{"compound": "cubic GaIn3P4", "space_group": "P-43m, No. 215", "method": "DFT-PBEsol", "computed VBM–CBM gap [eV]": 0.77, "measured": "In0.75Ga0.25P (P63mc): band gap 1.6 eV (nanostructure, 10 K, photoluminescence assigned to band-to-band emission)"}
{"compound": "wurtzite InN", "system": "under biaxial strain of +4.5% in the (0001) plane, other dimensions fixed", "method": "DFT-PBEsol", "E_strained − E_unstrained [meV per atom]": 54.91, "avg. in-plane stress (+ = tension) [GPa]": 11.80}
{"compound": "tetragonal Al2AsSb", "space_group": "P-4m2, No. 115", "system": "biaxial ε∥ = +1%, (001) plane", "method": "rSCAN", "remark": "without LO-TO splitting", "highest-frequency Γ mode without LO–TO splitting [cm-1]": 358}
{"compound": "rock-salt RbI", "space_group": "Fm-3m", "method": "rSCAN", "computed VBM–CBM gap [eV]": 4.36, "measured": "band gap 6.1 eV (rocksalt)"}
{"compound": "hexagonal AuLuGe", "space_group": "P63mc, No. 186", "method": "DFT-PBEsol", "volume [Å3/atom]": 19.5, "measured": "volume 19.68 Å³/atom (diffraction)"}
{"compound": "ScAgSe2", "space_group": "P-3m1", "system": "-0.75% biaxial strain in the (0001) plane", "method": "PET-OMAD-S (machine-learned potential)", "E_strained − E_unstrained [meV per atom]": 0.762, "avg. in-plane stress (+ = tension) [GPa]": -0.796}
{"compound": "rhombohedral InAlN2", "space_group": "R-3m, No. 166", "system": "in the ScInN2 lattice", "method": "DFT-HSE06", "computed lowest direct band-gap energy E_dir [eV]": 2.156, "measured": "Al0.5In0.5N (alloy, wurtzite, P63mc): optical gap 2.56 eV (film, sputtered on sapphire, degenerate n-type 10^20-10^21 cm-3, Burstein-Moss shifted)"}
{"compound": "Ti2CAs", "space_group": "R-3m", "method": "DFT-PBEsol", "directionally averaged resistivity–mean free path product [10⁻¹⁶ Ω m²]": 8.920, "in-plane ρ0 × λ (⊥ c) [10⁻¹⁶ Ω m²]": 7.358, "ρ0 × λ (∥ c) [10⁻¹⁶ Ω m²]": 15.50, "νH": 0.381, "speed of sound (longitudinal, polycrystalline) [km s⁻¹]": 6.327, "transverse acoustic velocity vT in polycrystalline form [km s⁻¹]": 2.778}